Simulation summary

| Compound | Symmetry | System | Method | Remark | Result | experiment |
|---|---|---|---|---|---|---|
| Pb6SSe5 | C2/m | +1% biaxial strain in the (100) plane | PBEsol | without LO-TO splitting | highest phonon wavenumber at q = 0 (without LO–TO splitting) 165 1/cm | - |
| AgAlTe2 | I-42d | - | WC | - | computed electronic band gap 1.10 eV | band gap = 2.35 eV |
| PtS | P42/m | +0.75% biaxial strain in the (001) plane | SevenNet-l3i5 (machine-learned potential) | without LO-TO splitting | highest phonon wavenumber at q = 0 (without LO–TO splitting) 412 1/cm | - |
| TeSeO4 | C2221 | - | r2SCAN+D3(BJ)-ATM | doubtful: it includes the strain energy of another functional's geometry | E_mix (ref. TeO2 and SeO2, both P41212) 14.12 meV per atom | - |
| NaIrTe2 | P63/mmc | -0.75% biaxial strain in the (0001) plane | PBE0 | - | computed electronic band gap 1.68 eV | - |
| Pd2PtAu | P4/mmm | - | optB86b-vdW | without LO-TO splitting | highest phonon wavenumber at q = 0 (without LO–TO splitting) 198 1/cm | - |
| RbPtO6Br | P312 | on the lattice of RbPtO6I | CAM-B3LYP | - | computed minimum direct energy gap 5.743 eV | - |
| AlGeO3 | P-31m | - | r2SCAN | - | orientationally averaged effective hole mass (harmonic average) 0.686 m_e | - |
| Sc3Pd2Zn3Si | P-62m | - | PBEsol | - | mass density 6.367 g/cm³; ⟨d_NN⟩ 2.631 Å; a-axis length 7.068 Å; lattice constant c 3.448 Å; mean Zn-site bond distance (CN = 4) 2.586 Å | - |
| SiGeN2O | P1 | - | HSE06 | - | computed minimum direct energy gap 5.399 eV | - |
| PdPtIn2 | Fm-3m | on the lattice of PdNiIn2 | HSE12s | - | average DOS within approximately ±0.2 eV of the Fermi level 0.246 states/eV per atom; mean Fermi velocity ⟨v_F⟩ 13.88 10⁵ m/s | - |
| LiYPdSi | F-43m | - | PBEsol | doubtful | ε(0) 25.5 | - |
| AuFe2Zn | P4/mmm | - | revTPSS | - | average DOS within approximately ±0.2 eV of the Fermi level 0.746 states/eV per atom; mean Fermi velocity ⟨v_F⟩ 3.143 10⁵ m/s; spin polarization P close to the Fermi level -64.06 %; largest atomic spin magnetic moment 2.675 Bohr magnetons | - |
| K3H2F | Immm | - | r2SCAN+D3(BJ) | - | orientationally averaged effective hole mass (harmonic average) 1.741 m_e | - |
| NiCu3Al4 | P4/mmm | - | MACE-MPA-0 (machine-learned potential) | doubtful: it relaxed to a cell whose proportions differ from the given one's by over 8% | lowest zone-centre optic mode frequency (negative when imaginary) 78.40 1/cm | - |
| Fr4ClBr3 | Pm-3m | - | vdW-DF2 | - | Hill-averaged shear modulus G_H 5.25 GPa; isotropic Young's modulus in the Voigt–Reuss–Hill (VRH) scheme 13.83 GPa; elastic constant C11 31.26 GPa; elastic constant C12 3.19 GPa; elastic constant C44 2.33 GPa | - |
| CdHgZn2Se4 | P-42m | +4.5% shear strain between [110] and [001] | PBEsol | - | lowest zone-centre optic mode frequency (negative when imaginary) 30.34 1/cm | - |
| RbCd4P2Sb | R-3m | on the lattice of RbCd4P2As | PBEsol | - | lowest zone-centre optic mode frequency (negative when imaginary) 29.23 1/cm | - |
| ordered Mg0.4Cd0.6Se0.6Te0.4 | R3m | -3.6% uniaxial strain along [0001], other dimensions held | HSE06 | - | lowest zone-centre optic mode frequency (negative when imaginary) 22.03 1/cm | - |
| Al2PAsO8 | Cmmm | +2.4% shear strain between [001] and [100] | mTASK | - | computed minimum direct energy gap 3.765 eV | - |
| PbGe3O8 | P2/m | - | r2SCAN | - | cell volume per atom 10.4 Å3/atom | - |
| ordered Bi2Te2.25S0.75 | Pm | - | HSE06+D3(BJ) | - | cell volume per atom 30.6 Å3/atom | - |
| CuSeO3 | P21/m | - | PBEsol | - | average distance from the Cu site to its first coordination shell 2.111 Å | - |
| MgSO4 | Cmcm | at 5 GPa | r2SCAN50 | - | computed electronic band gap 11.95 eV | - |